{"compound": "trigonal In6TeSe2S3", "space_group": "P3m1", "method": "r²SCAN+D3(BJ)", "computed direct gap Eg,dir [eV]": 0.389}
{"compound": "tetragonal TaMo8", "space_group": "I4/mmm", "method": "r2SCAN", "enthalpy of formation [eV per atom]": -0.06}
{"compound": "trigonal ordered In0.5Al0.5As", "space_group": "P3m1", "method": "PET-OMAD-S (machine-learned potential)", "minimum optical phonon frequency ω_min at the Γ point (imaginary modes negative) [cm-1]": 51.15}
{"compound": "PbTaNO2", "space_group": "P4mm", "method": "WC", "remark": "doubtful", "average electron effective mass [m₀]": 0.50}
{"compound": "rhombohedral MnFeCo4Ga2", "space_group": "R-3m", "system": "R-3m order with 50% unlike pairs", "method": "r²SCAN+rVV10", "near-Fermi-level density of states (DOS, window half-width ≈ 0.4 eV) [states/eV per atom]": 0.595, "spin polarization ratio near the Fermi energy [%]": -15.84, "largest single-site spin moment (m_max) [Bohr magnetons]": 3.315}
{"compound": "Ti7CoCu8", "space_group": "Pmm2", "system": "-3% uniaxial strain along [001]", "method": "EAM (force field)", "E_strained − E_unstrained [meV atom⁻¹]": 1.188, "uniaxial stress (+ tensile, − compressive) [GPa]": -0.819}
{"compound": "tetragonal SrPtGa6", "space_group": "P4/mmm", "method": "PBEsol", "near-Fermi-level density of states (DOS, window half-width ≈ 0.2 eV) [states/eV per atom]": 0.304, "arithmetic mean of the Voigt and Reuss shear moduli [GPa]": 33.08, "Young's modulus (Voigt–Reuss–Hill average) [GPa]": 86.84, "stiffness matrix element C11 [GPa]": 126.2, "stiffness matrix element C12 [GPa]": 40.25, "stiffness matrix element C13 [GPa]": 59.24}
{"compound": "triclinic C7H5Br2NO2", "space_group": "P-1", "system": "at 1 GPa", "method": "rVV10", "atomic volume [Å3/atom]": 11.3, "observed": "C7H5Br2NO2 (P-1) at ambient pressure: volume = 12.35 Å³/atom (293 K, diffraction)"}